Computed values

compound	symmetry	case	theory	remark	result	observed
GeMnRhTi (110)	#216	10.5 Å film	BEEF-vdW	-	net magnetic moment 0.25 μB per atom	-
AsNV3 (110)	#63	11.7 Å film	r2SCAN+D3(BJ)-ATM	-	theoretical band gap 0.00 eV	bulk AsNV3 (filled Re3B type, Cmcm): band gap 0 eV (a metal, no gap)
Bi2MgSr	#139	-	HSEsol	-	theoretical band gap 0.00 eV	-
AgBr3Rb	#87	neutral Rb vacancy, 30-atom cell	hybrid DFT (HSE06)	-	density of states within about 0.4 eV of the Fermi level 0.173 states/eV per atom	-
GdMg3	#225	Y incorporated on the Gd sublattice, 1 in 8	MS0	not the ground state; doubtful: it includes the strain energy of another functional's geometry	substitution energy -0.33 eV	-
MoNbW4	#38	-	DFT (r2SCAN)	-	volume 16.1 Å³ per atom	-
ordered PbSe0.5Te0.5 (100)	#141	12.6 Å film	hybrid DFT (HSE06)	-	theoretical smallest direct gap 1.405 eV	bulk PbSe0.5Te0.5 (alloy, Fm-3m): band gap 0.3 eV (300 K, optical gap)
δ-AuSn	P63/mmc	Zr substituting for Sn, 1 in 16	r2SCAN+rVV10	-	density of states within about 0.4 eV of the Fermi level 0.392 states/eV per atom	-
Pb3TeO4I2	C2	neutral Pb vacancy (site 3 of 3), 30-atom cell	DFT (r2SCAN)	-	theoretical widest gap near the Fermi level 2.391 eV; theoretical gap between filled and empty levels 0.000 eV	-
AgZnGa	I4mm	(110) surface, 12.2 Å film	r2SCAN+rVV10	-	density of states within about 0.2 eV of the Fermi level 0.277 states/eV per atom	-
Rh2Pd	P-3m1	Ag substituting for Pd, 1 in 9	DFT (r2SCAN)	-	lattice constant a 2.714 Å; lattice constant c 6.671 Å; mean distance from the doped site to its 12 nearest neighbours 2.745 Å; change in volume per atom 0.527 %	-
CSi3	#59	-	WC	doubtful: it includes the strain energy of another functional's geometry	formation energy 0.14 eV per atom	-
RuRh8	-	(100) film, about 8 Å thick ({110} on the underlying cubic axes)	PBEsol+DMFT	-	largest lasting moment of a d shell in the paramagnet 0.215 μB; largest instantaneous moment of a d shell 1.637 μB; mass enhancement of the quasiparticles 1.256	-
MnS	I-4m2	Cl substituting for S, 1 in 16	DFT (r2SCAN)	-	theoretical widest gap near the Fermi level 1.647 eV; theoretical gap between filled and empty levels 0.000 eV	-
rhombohedral neodymium oxide fluoride	-	-	PBEsol+SOC	-	net magnetic moment 0.98 μB per atom	-
Cr7Ge2MnSi2W4	#42	-	DFT (PBEsol)	-	volume 12.7 Å³ per atom	-